Calculated properties

Q: What does WC give for zinc-blende magnesium selenide?
A: The directional harmonic mean hole mass ⟨1/m_h*⟩⁻¹ is 0.492 m_0.

Q: What does HSE06 give for Pb2Cu2ZnO2S2 [I4/mmm, #139]?
A: The calculated minimum vertical band gap is 1.749 eV.

Q: What does HLE17 give for YAuZn4 [F-43m, #216]?
A: The calculated band gap is 0.00 eV.

Task: estimate the r2SCAN result for Mo3Fe [Pm-3n, #223].
Answer: density of states within about 0.2 eV of the Fermi energy 0.720 states/eV per atom, shear modulus (VRH average) 108.8 GPa, aggregate Young's modulus Y (VRH) 283.0 GPa, elastic constant C11 483.4 GPa, elastic constant C12 112.5 GPa and elastic constant C44 74.98 GPa

Task: estimate the rev-vdW-DF2 result for CuRuBr6 [C2/m] (remark: doubtful).
Answer: average volume per atom 26.3 A^3/atom

In experiments on InN (P63mc), the volume is 15.39 Å³/atom (diffraction).
Q: What does r2SCAN give for wurtzite indium nitride [P6_3mc, #186]?
A: The average volume per atom is 15.6 A^3/atom.

Experimentally, unstrained InBr (Cmcm) has a band gap of 2.13 eV (single crystal, 2 K, wavelength-modulated absorption).
Q: What does HSEsol give for indium(I) bromide [Cmcm, #63] (-4.5% biaxial strain in the (010) plane)?
A: The calculated band gap is 0.64 eV.

Q: What does PET-OMat-S (machine-learned potential) give for MgSnBi2 [P4/mmm, #123]?
A: The bulk elastic modulus is 45 GPa.

Q: What does PBEsol give for Ni2Cu7 [P-31m]?
A: The elastic constant C33 is 325.0 GPa, the elastic constant C44 is 58.60 GPa, the ν (Hill average) is 0.331, the v_L (polycrystal) is 5.432 km/s, the transverse sound velocity v_t of the polycrystalline aggregate is 2.732 km/s and the Debye temperature (elastic) is 409.6 K.

Q: What does PET-OMat-S (machine-learned potential) give for NbPt [Pnma, #62] (remark: without LO-TO splitting)?
A: The maximum zone-center phonon frequency (no LO-TO splitting) is 220 cm⁻¹.

Task: estimate the PET-OMAD-S (machine-learned potential) result for Ta8Cd [I4/mmm, #139].
Answer: bulk elastic modulus 173 GPa

Q: What does r2SCAN give for SrMg2As2O8 [R-3, #148]?
A: The electron effective mass is 0.43 m_0.